Computed values

Calculations on the (010) surface of In3AlGa2P3As3 (space group Cm) (6.1 Å film) with HSE06@PBE yield a theoretical band gap of 1.00 eV.
In the lab, bulk Ir (fcc, Fm-3m) shows a band gap of 0 eV (a metal, no gap). With DFT (PBEsol), we obtain for hcp Ir(10-10) surface (space group P63/mmc) (film 14.1 angstroms in thickness) a theoretical band gap of 0.00 eV.
Calculations on a (110) film of Li (about 11 Å thick) with DFT (PBE) yield a theoretical band gap of 0.00 eV.
With DFT-LDA, we obtain for Heusler SnFe2Ti a theoretical band gap of 0.00 eV.
With DFT (PBE), we obtain for the (11-20) surface of PtNi2Cu2Al5 (space group P3m1) (6.0 Å film) a theoretical band gap of 0.00 eV.
In experiments on bulk CdS (P63mc), the band gap is 2.42 eV. With PBE+D3(BJ), we obtain for wurtzite CdS(10-10) surface (space group P63mc) (film 10.7 angstroms in thickness) a theoretical band gap of 1.48 eV.
In experiments on bulk KSbS2 (C2/c), the band gap is 1.67 eV (polycrystal, 300 K, database entry flagged as not calculated). With HSE06@PBE, we obtain for the (001) surface of KSbS2 (space group C2/c) (11.9 Å film) a theoretical band gap of 2.16 eV.
With DFT (PBEsol), we obtain for Sn4GaInP2 (space group P-6m2) a theoretical band gap of 0.00 eV.
With DFT-LDA, we obtain for PtAg2H2 (space group C2/m) a theoretical band gap of 0.00 eV.
When bulk Ru2LaP2 (I4/mmm) is measured, the band gap is 0 eV (a metal, no gap). With r2SCAN+rVV10, we obtain for Ru2LaP2(101) surface (space group I4/mmm) (film 7.5 angstroms in thickness) a theoretical band gap of 0.00 eV.
With DFT (r2SCAN), we obtain for ordered YbSe0.25S0.75 (space group Pm-3m) a theoretical band gap of 0.00 eV.
Calculations on Ga2CuLiS4 (space group Fmm2) with hybrid DFT (HSE06) yield a theoretical band gap of 2.40 eV.